Computed values

rhombohedral NbVC$_2$ (space group R-3m) was studied in r2SCAN, where its D$_{calc}$ equals 6.89 g/cm3, its energy above the convex hull of competing phases equals 84 meV atom⁻¹, its cohesive energy equals 7.12 eV/atom and its total density of states (TDOS) at E$_F$ equals 0.40 per eV per atom.
Within r2SCAN, tetragonal Li$_7$Mg$_4$Bi$_5$ (space group I-4) is found to have an E$_{form}$ of -0.56 eV/atom.
Within r2SCAN+rVV10, monoclinic PaCI$_3$ (space group C2/m) is found to have an E$_{form}$ of -0.66 eV/atom.
rhombohedral FeCrO$_3$ (space group R-3) was studied in spin-polarised G0W0 from HSE06, where its onset of empty d states above E$_C$ in HSE06-based G0W0 equals 0.00 eV.
orthorhombic Fe$_3$Cr$_3$O$_8$ (space group Pmma) was studied in r2SCAN+U, where its E$_{form}$ equals -2.03 eV/atom.
Within r2SCAN, tetragonal Cs$_2$Pt$_2$B (space group I4/mmm) is found to have a transport spin polarisation P$_t$ (negative for minority spin) of 0.0 %.
Within r2SCAN, cubic ScNi$_4$Sn (space group F-43m) is found to have a D$_{calc}$ of 8.28 g/cm3, an energy above the convex hull of competing phases of -21 meV atom⁻¹, a cohesive energy of 4.70 eV/atom and a total density of states (TDOS) at E$_F$ of 0.72 per eV per atom.
monoclinic ZnP$_2$O$_6$ (space group P2$_1$) was studied in r2SCAN, where its r2SCAN electronic dielectric constant equals 2.20.
Within HSE06, monoclinic Y$_2$ZrO$_5$ (space group C2/c) is found to have a calculated direct band gap of 4.87 eV.
tetragonal HfNbGe (space group I4/mmm) was studied in r2SCAN, where its shear modulus G equals 68 GPa and its tensile modulus equals 178 GPa.
Within r2SCAN, of the electrons alone, at long wavelengths, AcCl2F (space group P63/mmc) is found to have a refractive index n of 1.723 and a birefringence δ of 0.072.
tetragonal CdFeI$_4$ (space group I-4) was studied in r2SCAN+rVV10, where its magnetic moment per atom equals 0.00 μB/atom.
monoclinic (C$_4$H$_4$N$_2$)(I$_2$) (space group C2/m) was studied in r2SCAN+D4, where its V/N equals 17.1 Å³ per atom.
Within r2SCAN+rVV10, LaCuGeSe4 (space group I-4) is found to have a bulk modulus K of 50 GPa.
rhombohedral Y$_3$MgB$_5$ (space group R-3m) was studied in r2SCAN, where its D$_{calc}$ equals 4.39 g/cm3, its energy above the convex hull of competing phases equals 28 meV atom⁻¹, its cohesive energy equals 5.52 eV/atom and its total density of states (TDOS) at E$_F$ equals 0.43 per eV per atom.
Within PBE, tetragonal LaIrP (space group I4$_1$md) is found to have a V/N of 20.8 Å³ per atom.
monoclinic Cs$_4$NiO$_2$Br$_3$ (space group C2/m) was studied in r2SCAN+U, where its magnetic moment per atom equals 0.00 μB/atom.
cubic LiPd$_2$Sn (space group Fm-3m) was studied in r2SCAN, where its V/N equals 15.6 Å³ per atom. When LiPd2Sn (Fm-3m) is measured, the volume is 15.36 Å³/atom (diffraction).
Sr3Ta5O15 (space group P4/mmm) was studied in r2SCAN, where its magnetic moment per atom equals 0.00 μB/atom.
Co2Th3Te4 (space group I-42d) was studied in PBE, where its V/N equals 24.3 Å³ per atom.
orthorhombic CoBrCl (space group Pmn2$_1$) was studied in a study of an altermagnet's splitting in HSE06 (with r2SCAN's k-mesh correction), where its average altermagnetic splitting ⟨ΔE⟩ from HSE06 equals 0.048 eV.
Within rev-vdW-DF2, monoclinic InTeI (space group P2$_1$/c) is found to have a magnetic moment per atom of 0.00 μB/atom.
Within PBE, rhombohedral Na$_6$LiF$_7$ (space group R-3) is found to have an E$_{form}$ of -2.72 eV/atom.
cubic TlAcSe$_2$ (space group Fm-3m) was studied in optB86b-vdW, where its calculated electronic band gap equals 0.98 eV.
orthorhombic RbLuMnTe$_3$ (space group Cmcm) was studied in r2SCAN+rVV10, where its V/N equals 33.3 Å³ per atom.
RbAsF6 (space group R-3) was studied in r2SCAN, where its calculated electronic band gap equals 6.65 eV.
monoclinic BiAlO$_3$ (space group Cm) was studied in an optimally tuned hybrid (PBE-based, with a spin-orbit correction), where its calculated band gap indirectness (E$_{dir}$ − E$_g$) from the optimally tuned hybrid equals 0.45 eV.
Within r2SCAN+U+rVV10, LiMnBr3 (space group P6322) is found to have a magnetic moment per atom of 0.00 μB/atom.
monoclinic CrRh$_2$Te$_4$ (space group C2/m) was studied in r2SCAN, where its D$_{calc}$ equals 7.80 g/cm3, its energy above the convex hull of competing phases equals 12 meV atom⁻¹, its cohesive energy equals 3.78 eV/atom and its total density of states (TDOS) at E$_F$ equals 0.33 per eV per atom.
Within r2SCAN, rhombohedral VCrC$_2$ (space group R-3m) is found to have a bulk modulus K of 283 GPa.
Within r2SCAN, cubic Ca$_3$Al$_2$Si$_3$O$_{12}$ (space group Ia-3d) is found to have an E$_{form}$ of -3.31 eV/atom. Experiment gives it a formation enthalpy of -6642.9 kJ/mol (grossular, 298 K).
Within r2SCAN, rhombohedral Ca$_{12}$Ni$_3$Ga$_4$ (space group R3) is found to have a calculated electronic band gap of 0.00 eV.